| compound | space group | case | theory | remark | computed band gap [eV] | measured |
|---|---|---|---|---|---|---|
| KLiTa2O6 | R32 | - | DFT-PBE | - | 2.64 | - |
| 2H-niobium disulfide | P6_3/mmc | 0.5 GPa | LDA (VWN) | - | 0.00 | NbS2 (2H, P63/mmc) at ambient pressure: band gap 0 eV (a metal, no gap) |
| V6CoNi | Pm-3 | +3% uniaxial strain along [001], other dimensions held | DFT-PBEsol | - | 0.00 | - |
| Si5GeN8 | Cc | ε_biax = -1% in the (001) plane | HSE06@PBE | - | 6.00 | - |
| wurtzite aluminum antimonide | - | - | GW (G0W0@PBE) | - | 1.70 | AlSb (F-43m): band gap 1.6 eV |
| SrCaAsI | Pmm2 | ε_biax = -0.5% in the (001) plane | LAK | - | 1.09 | - |
| 1T-hafnium disulfide | - | +1.12% shear, axes [1-100] and [11-20] | optB88-vdW | - | 1.08 | unstrained HfS2 (P-3m1): band gap 1.96 eV |
| CuZn2As2O8 | P-1 | - | DFT-PBEsol | doubtful | 0.60 | - |
| CsCu2Br3 | Cmcm | at 2 GPa | HSEsol | - | 3.06 | CsCu2Br3 (Cmcm) at ambient pressure: optical gap 3.89 eV (powder, photoluminescence excitation peak at room temperature) |
| zinc-blende hafnium carbide | F-43m | - | HSE06@PBE | doubtful: the step to a band edge, which was taken from another method's bands, may not hold here | 1.00 | - |
| Hg2ZnS3 | I-4m2 | - | DFT-PBE | doubtful: the gap is so narrow that the bands may be crossed or inverted | 0.05 | - |
| orthorhombic chromium monoboride | - | uniaxial strain ∥ [010]: -1% | DFT-r2SCAN | - | 0.00 | unstrained CrB (orthorhombic, Bf type, Cmcm): band gap 0 eV (metallic, no gap) |
| RbCuH2O2 | C2 | same cell size and shape as KCuH2O2 | DFT-HSE06 | - | 4.18 | - |
| Al4PSb3 | Pmm2 | - | DFT-PBEsol | - | 0.56 | - |
| MnSnN2 | P3m1 | - | WC | - | 0.00 | - |
| Nb2WMoS8 | P3m1 | +3% biaxial strain in the (0001) plane | PBE+D3(BJ) | - | 0.00 | - |
| AuNiO2 | P63/mmc | +1.5% uniaxial strain along [1-100] | DFT-PBEsol | - | 0.00 | - |
| magnesium germanium arsenide | Pna2_1 | - | DFT-r2SCAN | doubtful: the k-points may have missed a band edge, or a crossing of bands | 1.30 | - |
| Pd3Au | I4/mmm | - | DFT-PBEsol | - | 0.00 | - |
| TiPt2Pd | P4mm | on the lattice of TiCo2Pd | DFT-PBE | - | 0.00 | - |
| Ge2SiN4 | P2_1/m | ε_biax = +1% in the (001) plane | HSE06@PBE | - | 4.47 | - |
| GeSi7 | Amm2 | 6 GPa | HSE06@PBE | - | 0.95 | - |
| HfPtS4 | P2/m | - | DFT (LDA) | - | 0.63 | - |
| SnSiGe | Cm | ε_biax = +1.6% in the (100) plane | DFT-PBE | - | 0.00 | - |